| Formula | Symmetry | System | measured | Theory | Volume [Å³/atom] |
|---|---|---|---|---|---|
| orthorhombic SiO₂ | Pnma | - | SiO2 (P3221): volume = 12.57 Å³/atom (diffraction) | revTPSS | 12.1 |
| tetragonal potassium tungsten oxide K₄WO₅ | I4 | - | - | PBEsol+D3(BJ)-ATM | 16.5 |
| orthorhombic Ag₂CuPS₄ | Fmm2 | - | - | MACE-MPA-0 (machine-learned potential) | 20.5 |
| tetragonal Ni₈In intermetallic | I4/mmm | nonmagnetic calculation | - | GGA-PBEsol | 11.3 |